{"compound": "BaSrTi2O6", "space_group": "P4/mmm, no. 123", "system": "ε_biax = +3% in the (001) plane, all other strains zero", "method": "rigid-ion Morse (force field)", "energy relative to the unstrained cell [meV/atom]": 23.15, "mean in-plane stress, positive in tension [GPa]": 9.152}
{"compound": "Mg2PtO4", "space_group": "Imma, no. 74", "system": "under uniaxial strain of -2.25% in the [001] direction, other dimensions fixed", "method": "PET-MAD-S 1.6 (machine-learned potential)", "energy relative to the unstrained cell [meV/atom]": 3.123, "uniaxial stress, positive in tension [GPa]": -3.996}
{"compound": "IrCu2Al", "space_group": "R3m", "method": "r²SCAN", "density [g/cm³]": 11.26, "mean distance to the nearest neighbour [Å]": 2.470, "lattice constant a [Å]": 4.120, "lattice constant c [Å]": 20.84, "mean distance from the Ir site to its 14 nearest neighbours [Å]": 2.722}
{"compound": "SiGe11", "space_group": "P3m1", "system": "+1.5% uniaxial strain along [11-20]", "method": "PBE", "mean transverse strain [%]": -0.246}
{"compound": "TlGaPAs", "space_group": "Pmm2", "method": "PBE", "remark": "without LO-TO splitting", "highest zone-center phonon [cm-1]": 303}
{"compound": "GaAl3NSb3", "space_group": "Cm, no. 8", "method": "PBE", "volume [Å³/atom]": 24.4}
{"compound": "cubic GaSb", "system": "cell parameters taken from GaBi", "method": "PBEsol", "bulk modulus [GPa]": 30, "observed": "unstrained GaSb (zincblende, F-43m): bulk modulus 56.9 GPa (elastic constants)"}
{"compound": "YMg2", "space_group": "Fd-3m, no. 227", "method": "PBE", "density of states within about 0.2 eV of the Fermi level [states/eV per atom]": 1.105}
{"compound": "NbN", "space_group": "Fm-3m, no. 225", "method": "PBE", "remark": "doubtful", "mean Fermi velocity [10⁵ m/s]": 8.151}
{"compound": "CuGaSe2", "space_group": "P63/mmc", "method": "PBE+U", "volume [Å³/atom]": 23.7, "observed": "CuGaSe2 (I-42d): volume 21.76 Å³/atom (293 K, diffraction)"}
{"compound": "Al2InGaO6", "space_group": "P-3m1, no. 164", "method": "PBE", "formation energy [eV/atom]": -2.27}
{"compound": "Ge2SiN4", "space_group": "P21/m", "system": "+2% biaxial strain in the (001) plane", "method": "HSE06@PBE", "theoretical smallest direct gap [eV]": 4.468}
{"compound": "alpha-ZrSi", "system": "biaxial ε_∥ = +1.5%, (001) plane", "method": "PBEsol", "volume [Å³/atom]": 17.7, "observed": "unstrained ZrSi (Pnma): volume 17.41 Å³/atom (diffraction)"}
{"compound": "InNbS3", "system": "sheet, strained -0.75% along both in-plane axes", "method": "PBE", "remark": "doubtful", "work function [eV]": 4.26}
{"compound": "hexagonal BN", "system": "under 1 GPa", "method": "LDA", "volume [Å³/atom]": 8.5, "observed": "BN (P63/mmc) at ambient pressure: volume 9.04 Å³/atom (diffraction)"}
{"compound": "GeSnS2Se2", "system": "sheet, +2.4% uniaxial strain along a shortest lattice vector, other dimensions held", "method": "r²SCAN", "hole mass (harmonic mean over directions) [m_e]": 0.495, "energy relative to the unstrained cell [meV/atom]": 4.743, "uniaxial stress, positive in tension [N/m]": 1.669}
{"compound": "CdHgSSe", "space_group": "P3m1, no. 156", "method": "PBE", "remark": "without LO-TO splitting", "highest zone-center phonon [cm-1]": 242}
{"compound": "VSeTe", "system": "sheet", "method": "MS2", "largest spin moment on one atom [μB]": 0.949}
{"compound": "CaCuSnO4", "space_group": "I4mm, no. 107", "system": "under 6 GPa", "method": "PBE", "volume [Å³/atom]": 11.6}
{"compound": "Sb4S2TeSeI4", "space_group": "Pm, no. 6", "system": "+1.2% shear, axes [010] and [100]", "method": "PBE+D3(BJ)", "theoretical band gap [eV]": 1.10}
{"compound": "WZ InP", "method": "PBE", "bulk modulus [GPa]": 59, "observed": "InP (cubic, F-43m): bulk modulus 71 GPa"}
{"compound": "AlGaP2", "space_group": "R3m, no. 160", "method": "RPBE", "volume [Å³/atom]": 21.5}
{"compound": "zinc-blende AlP", "method": "PBE", "volume [Å³/atom]": 20.8}
{"compound": "Pd3Co3Si2Ge", "space_group": "Pm, no. 6", "method": "optB88-vdW", "density of states within about 0.2 eV of the Fermi level [states/eV per atom]": 0.801, "spin polarisation near the Fermi level [%]": -42.20, "largest spin moment on one atom [μB]": 0.958}